First-principles data

Sb5Sc4Ti [I4/mmm, #139] was studied in PET-OMat-S (machine-learned potential), where its elastic modulus C44 equals 18.84 GPa, its ν_VRH equals 0.290, its aggregate compressional wave velocity VP equals 4.436 km s⁻¹, its transverse elastic wave velocity in the polycrystal equals 2.410 km s⁻¹ and its elastic Debye temperature θD equals 274.6 K.
Within SevenNet-l3i5 (machine-learned potential), Ca5Ir3O6S6 [P-62m, #189] is found to have an elastic modulus C44 of 38.26 GPa, a maximum phonon frequency at Γ (simulation cell) of 427.6 cm^-1, a ΔE_mix vs. P-62m Ca5Ir3O12 and P-62m Ca5Ir3S12 of 274.4 meV atom⁻¹ and a ν_VRH of 0.366.
cobalt sesquiselenide [R-3c, #167] was studied in SevenNet-0 (machine-learned potential), where its elastic modulus C44 equals 29.55 GPa, its ν_VRH equals 0.375, its aggregate compressional wave velocity VP equals 4.468 km s⁻¹, its transverse elastic wave velocity in the polycrystal equals 1.999 km s⁻¹ and its elastic Debye temperature θD equals 263.2 K.
Within PBEsol, Pt2AgSe3 [P-3m1] is found to have an elastic modulus C44 of 20.28 GPa, a ν_VRH of 0.349, an aggregate compressional wave velocity VP of 3.126 km s⁻¹, a transverse elastic wave velocity in the polycrystal of 1.506 km s⁻¹ and an elastic Debye temperature θD of 186.0 K.
Within PET-OMat-S (machine-learned potential), BiCuSr [R3m, #160] is found to have an elastic modulus C44 of 14.26 GPa, a ν_VRH of 0.265, an aggregate compressional wave velocity VP of 2.986 km s⁻¹, a transverse elastic wave velocity in the polycrystal of 1.687 km s⁻¹ and an elastic Debye temperature θD of 182.0 K.
Within PET-MAD-S 1.6 (machine-learned potential), BeCdTe3Zn [P3m1, #156] is found to have an elastic modulus C44 of 19.15 GPa, a ν_VRH of 0.293, an aggregate compressional wave velocity VP of 3.668 km s⁻¹, a transverse elastic wave velocity in the polycrystal of 1.984 km s⁻¹ and an elastic Debye temperature θD of 215.5 K.
Within MACE-MPA-0 (machine-learned potential), Cu2LaSi2 [Fmmm, #69] is found to have an elastic modulus C44 of 72.57 GPa, a ν_VRH of 0.236, an aggregate compressional wave velocity VP of 5.451 km s⁻¹, a transverse elastic wave velocity in the polycrystal of 3.202 km s⁻¹ and an elastic Debye temperature θD of 408.9 K. As measured, Cu2LaSi2 (I4/mmm) has a Debye temperature of 410 K (polycrystal, calorimetric, low-temperature specific heat by thermal relaxation).
Within MACE-MPA-0+D3(BJ) (machine-learned potential), La2O6ScY [P-6m2, #187] is found to have an elastic modulus C44 of 23.97 GPa, a maximum phonon frequency at Γ (simulation cell) of 628.1 cm^-1, a ΔE_mix vs. P-6m2 LaScO3 and P-6m2 LaYO3 of 17.70 meV atom⁻¹, a ν_VRH of 0.358, an aggregate compressional wave velocity VP of 5.961 km s⁻¹ and a transverse elastic wave velocity in the polycrystal of 2.805 km s⁻¹.
Within PET-OMat-S (machine-learned potential), La2PTe [R3m, #160] is found to have an elastic modulus C44 of 41.74 GPa, a ν_VRH of 0.271, an aggregate compressional wave velocity VP of 4.175 km s⁻¹, a transverse elastic wave velocity in the polycrystal of 2.342 km s⁻¹ and an elastic Debye temperature θD of 247.4 K.
Br6CrLiRb2 [P-3m1, #164] was studied in PET-OMat-S+D3(BJ) (machine-learned potential), where its elastic modulus C44 equals 1.02 GPa and its ν_VRH equals 0.350.
Pt6Ga8Ge [R-3] was studied in PET-OMAD-S (machine-learned potential), where its elastic modulus C44 equals 40.51 GPa, its ν_VRH equals 0.370, its aggregate compressional wave velocity VP equals 3.993 km s⁻¹, its transverse elastic wave velocity in the polycrystal equals 1.816 km s⁻¹ and its elastic Debye temperature θD equals 240.1 K.
Within PET-OMAD-S (machine-learned potential), Ge2Nb2Ta [P4/mbm, #127] is found to have an elastic modulus C44 of 104.2 GPa, a ν_VRH of 0.294, an aggregate compressional wave velocity VP of 5.277 km s⁻¹, a transverse elastic wave velocity in the polycrystal of 2.851 km s⁻¹ and an elastic Debye temperature θD of 373.8 K.
Cd2SeTe2Zn [I-4m2, #119] was studied in Stillinger-Weber (force field), where its elastic modulus C44 equals 25.21 GPa, its ν_VRH equals 0.299, its aggregate compressional wave velocity VP equals 3.695 km s⁻¹, its transverse elastic wave velocity in the polycrystal equals 1.977 km s⁻¹ and its elastic Debye temperature θD equals 211.8 K.
PdW2 [P4/nmm, #129] was studied in PET-OMat-S (machine-learned potential), where its elastic modulus C44 equals 90.98 GPa, its ν_VRH equals 0.352, its aggregate compressional wave velocity VP equals 4.650 km s⁻¹, its transverse elastic wave velocity in the polycrystal equals 2.220 km s⁻¹ and its elastic Debye temperature θD equals 296.3 K.
Within PET-OMat-S (machine-learned potential), AgHf2Pd3 [P4mm, #99] is found to have an elastic modulus C44 of 59.17 GPa, a ν_VRH of 0.348, an aggregate compressional wave velocity VP of 4.087 km s⁻¹, a transverse elastic wave velocity in the polycrystal of 1.972 km s⁻¹ and an elastic Debye temperature θD of 254.1 K.
Within PET-OMat-S (machine-learned potential), ordered Cd0.6Hg0.4S0.4Te0.6 [R3m, #160] is found to have an elastic modulus C44 of 12.14 GPa, a ν_VRH of 0.335, an aggregate compressional wave velocity VP of 3.041 km s⁻¹, a transverse elastic wave velocity in the polycrystal of 1.513 km s⁻¹ and an elastic Debye temperature θD of 158.6 K.
Within SevenNet-l3i5 (machine-learned potential), Ba2PdSe [R-3m, #166] is found to have an elastic modulus C44 of 16.42 GPa, a ν_VRH of 0.278, an aggregate compressional wave velocity VP of 3.102 km s⁻¹, a transverse elastic wave velocity in the polycrystal of 1.719 km s⁻¹ and an elastic Debye temperature θD of 169.3 K.
Within PBEsol, SrPdTe [I41md] is found to have an elastic modulus C44 of 18.01 GPa, a ν_VRH of 0.339, an aggregate compressional wave velocity VP of 3.723 km s⁻¹, a transverse elastic wave velocity in the polycrystal of 1.836 km s⁻¹ and an elastic Debye temperature θD of 206.4 K.
Within PET-OMat-S (machine-learned potential), AsMnO8Y2 [I-4m2, #119] is found to have an elastic modulus C44 of 57.26 GPa, a ν_VRH of 0.308, an aggregate compressional wave velocity VP of 6.529 km s⁻¹, a transverse elastic wave velocity in the polycrystal of 3.436 km s⁻¹ and an elastic Debye temperature θD of 480.6 K.
Mg3Zr4 [P63/m, #176] was studied in PET-OMAD-S (machine-learned potential), where its elastic modulus C44 equals 26.45 GPa, its ν_VRH equals 0.302, its aggregate compressional wave velocity VP equals 4.770 km s⁻¹, its transverse elastic wave velocity in the polycrystal equals 2.541 km s⁻¹ and its elastic Debye temperature θD equals 302.2 K.
Within LDA, CuSTl [P4/nmm, #129] is found to have an elastic modulus C44 of 11.48 GPa and a ν_VRH of 0.362.
I6In2RbY [R3, #146] was studied in PET-MAD-S 1.6 (machine-learned potential), where its elastic modulus C44 equals 4.76 GPa, its ν_VRH equals 0.409, its aggregate compressional wave velocity VP equals 1.743 km s⁻¹, its transverse elastic wave velocity in the polycrystal equals 0.684 km s⁻¹ and its elastic Debye temperature θD equals 63.52 K.
InMgPt [I4mm, #107] was studied in MACE-MPA-0 (machine-learned potential), where its elastic modulus C44 equals 50.95 GPa and its ν_VRH equals 0.361.
Within PET-OMat-S (machine-learned potential), Mg3O6W [R-3, #148] is found to have an elastic modulus C44 of 73.37 GPa and a ν_VRH of 0.287.